cubic WTa in Fd$\bar{3}$m, no. 227; r2SCAN (remark: doubtful: two programs disagree under PBEsol); electron-phonon resistivity at 300 K: 7.1 micro-ohm cm
cubic Mg$_4$Ag$_3$PtSb$_4$ in P$\bar{4}$3m, no. 215; HSE06; computed electronic band gap: 0.00 eV
hexagonal SrPtO$_3$ in P6$_3$mc, no. 186; r2SCAN; heat of formation: -1.66 eV atom⁻¹
triclinic LiAgAl$_2$Se$_3$Te in P1, no. 1; r2SCAN; cell volume per atom: 25.4 A^3/atom
CdO in R3m, +2% uniaxial strain along [0001]; LDA (remark: without LO-TO splitting); highest optical phonon frequency at Γ: 474 cm-1 [lab value: unstrained CdO (rocksalt, Fm-3m): highest zone-centre phonon = 262 cm⁻¹ (infrared measurements)]
In4Se3S in R3m, +2% biaxial strain in the (0001) plane; LDA; cell volume per atom: 28.0 A^3/atom
hexagonal CaZnGe in P6$_3$/mmc, no. 194; HISS (remark: without LO-TO splitting); highest optical phonon frequency at Γ: 243 cm-1
Sr2PdZnN in P4/mmm; PBEsol; elastic tensor component C$_{33}$: 140.5 GPa; elastic tensor component C$_{44}$: 33.49 GPa; Drude plasma energy ħω_p averaged over directions: 4.010 eV; bare in-plane plasma frequency ω$_p$,ab: 3.629 eV; intraband plasma energy for polarisation parallel to the c axis: 4.679 eV; product of resistivity and electron mean free path, averaged over directions: 19.06 10⁻¹⁶ Ω m²